Simulation summary

Task: estimate the PET-OMat-S+D3(BJ) (machine-learned potential) result for SrSiN2 in I-42d, tetragonal.
Answer: ΔHf -1.3 eV atom⁻¹

When LiO (P63/mmc) is measured, the optical gap is 3.0 eV (powder, 295 K, UV/Vis diffuse reflectance).
Q: What does vdW-DF give for hexagonal LiO in P63/mmc?
A: The calculated Eg is 2.3 eV.

Q: What does r2SCAN meta-GGA give for Cd5HgS2Te4 in P3m1, trigonal?
A: The crystal density is 5.806 g/cm³, the average nearest-neighbour interatomic distance is 2.695 angstrom, the a is 4.479 angstrom, the unit cell dimension c is 22.01 angstrom and the mean bond length between the Hg site and its 4 nearest neighbours is 2.746 angstrom.

Q: What does r2SCAN meta-GGA give for Pt5Ta in C2/m, monoclinic ((001) biaxial strain, ε∥ = +3%, ε⊥ = 0)?
A: The calculated Eg is 0.0 eV.

Q: What does r2SCAN meta-GGA give for InAlRaTe4 in I222, orthorhombic (uniaxial strain ε = -1.2% along [100])?
A: The total energy per atom referenced to zero strain is 0.828 meV atom⁻¹ and the applied uniaxial stress (σ > 0 for tension) is -0.561 GPa.

Experiment gives unstrained TiSe (P63/mmc) a volume of 17.06 Å³/atom (diffraction).
Q: What does DFT-LDA give for NiAs-type TiSe ((11-20) biaxial strain, ε = +1%)?
A: The volume is 16 Å³ per atom.

Q: What does DFT-LDA give for CuAcF6 in C2/m, monoclinic (P = 10 GPa)?
A: The max. atomic spin moment ms is 1.045 μB.

Task: estimate the GGA-PBEsol result for Al2AsPSe6Te2 in P1.
Answer: calculated smallest direct gap 0.622 eV

Task: estimate the PET-OMAD-S (machine-learned potential) result for NaLiBeS2 in Ima2 (remark: doubtful: the cell and its end members may not have kept one structure).
Answer: energy of mixing ΔE_mix (reference states: Na2BeS2 and Li2BeS2, both in space group Ibam) 24.99 meV atom⁻¹

Task: estimate the rVV10 result for ZrSe2S6 in C2/m, monoclinic.
Answer: calculated Eg 0.8 eV

Q: What does SG4 give for ZrBi2CaO6 in R-3, rhombohedral?
A: The calculated Eg is 2.6 eV.

Q: What does DFT-LDA give for ordered Mg0.2Zn0.8S0.2Se0.8 in I-4m2, tetragonal (uniaxial strain ε = +2% along [001])?
A: The total energy per atom referenced to zero strain is 1.366 meV atom⁻¹ and the applied uniaxial stress (σ > 0 for tension) is 1.006 GPa.